Calculations on Ge2S3H2 (No. 148) (under 3 GPa) with RS-DDH yield a calculated lowest direct band-gap energy E_dir of 3.677 eV.

With DFT-HSE06, we obtain for scheelite-type BaMoO4 (I41/a) (+1.5% uniaxial strain along [100]) a calculated lowest direct band-gap energy E_dir of 5.684 eV, a reciprocal of the direction-averaged inverse hole effective mass of 3.314 m_0, a total energy per atom referenced to zero strain of 0.558 meV per atom and a σ (uniaxial, tension positive) of 0.828 GPa. Experiment gives unstrained BaMoO4 (scheelite, I41/a) an optical gap of 4.47 eV (powder, ball-milled 30 min at 850 rpm, crystallite size 27 nm, UV-Vis absorption).

Calculations on Al7Sb5As2 (No. 160) (biaxial ε_∥ = -1%, (0001) plane) with DFT-HSE06 yield a calculated lowest direct band-gap energy E_dir of 1.216 eV.

With DFT-HSE06, we obtain for orthorhombic ZnSiN2 (No. 33) a calculated lowest direct band-gap energy E_dir of 5.187 eV and a reciprocal of the direction-averaged inverse hole effective mass of 1.079 m_0.

With HSE06@PBE, we obtain for a two-dimensional crystal of InGaSSe (both in-plane lattice constants changed by -0.75%) a calculated lowest direct band-gap energy E_dir of 3.098 eV.

Calculations on Zr6MoWN12 (Cm) (+1.5% uniaxial strain along [010], other dimensions held) with DFT-r2SCAN yield a calculated lowest direct band-gap energy E_dir of 2.117 eV.

With DFT-r2SCAN, we obtain for RbNa2Au3BiAs (No. 160) a calculated lowest direct band-gap energy E_dir of 0.493 eV.

Calculations on Cs2ScAgBr6 (Fm-3m) with DFT-PBEsol yield a calculated lowest direct band-gap energy E_dir of 2.784 eV.

Calculations on C8H7ClO2Ru (No. 2) (+3% equibiaxial strain in (001), other strain components zero) with B1WC yield a calculated lowest direct band-gap energy E_dir of 3.996 eV.

Calculations on Cs3VO4 (No. 44) with DFT-HSE06 yield a calculated lowest direct band-gap energy E_dir of 4.985 eV.

With HSEsol, we obtain for matlockite-type BaFBr a calculated lowest direct band-gap energy E_dir of 5.910 eV. In experiments on it, the band gap is 8.3 eV (excitation spectrum threshold).

With PBE0@PBE, we obtain for InGa2AlAs4 (No. 6) (+0.75% uniaxial strain parallel to [100]) a calculated lowest direct band-gap energy E_dir of 1.556 eV.

Calculations on Sr2YInTe4 (No. 10) with mBEEF yield a calculated lowest direct band-gap energy E_dir of 0.881 eV.

With rVV10, we obtain for CO2 (Pnma) (at 3 GPa) a calculated lowest direct band-gap energy E_dir of 6.577 eV.

With DFT-HSE06, we obtain for GaAl2BN4 (No. 10) a calculated lowest direct band-gap energy E_dir of 3.501 eV.

Calculations on CBr3F3Ge (C2/m) (at 1 GPa) with HSE06+D3 yield a calculated lowest direct band-gap energy E_dir of 4.776 eV and a reciprocal of the direction-averaged inverse hole effective mass of 1.780 m_0.

Calculations on CaPb3Ge2O8 (No. 5) (+0.5% uniaxial strain parallel to [010]) with DFT-PBEsol yield a calculated lowest direct band-gap energy E_dir of 2.903 eV.

With DFT (LDA), we obtain for CF4 phase II (under 3 GPa) a calculated lowest direct band-gap energy E_dir of 12.15 eV.

With rVV10, we obtain for C4H6N6S3 (No. 15) a calculated lowest direct band-gap energy E_dir of 1.714 eV.

Calculations on BaAlCuS3 (No. 63) with PBEsol+U yield a calculated lowest direct band-gap energy E_dir of 0.968 eV.

With revPBE0, we obtain for C5H5N3O (No. 2) (under 2 GPa) a calculated lowest direct band-gap energy E_dir of 4.503 eV.

Calculations on GaInO3 (P2/m) with DFT-HSE06 yield a calculated lowest direct band-gap energy E_dir of 2.306 eV. Experiment gives GaInO3 (β-Ga2O3 type, C2/m) a band gap of 3.3 eV (approximate).

Calculations on CaNiF6 (No. 148) (biaxial ε_∥ = +3.6%, (11-20) plane) with DFT-r2SCAN yield a calculated lowest direct band-gap energy E_dir of 2.130 eV.

With DFT-HSE06, we obtain for Sr4Hf3TiO11 (Pm) (remark: doubtful) a calculated lowest direct band-gap energy E_dir of 1.073 eV.